NaMo6Br13 (P-1): theory against experiment

Volume: calculated: r²SCAN+U+rVV10 27.61 Å³/atom | lab: 27.45 Å³/atom (diffraction)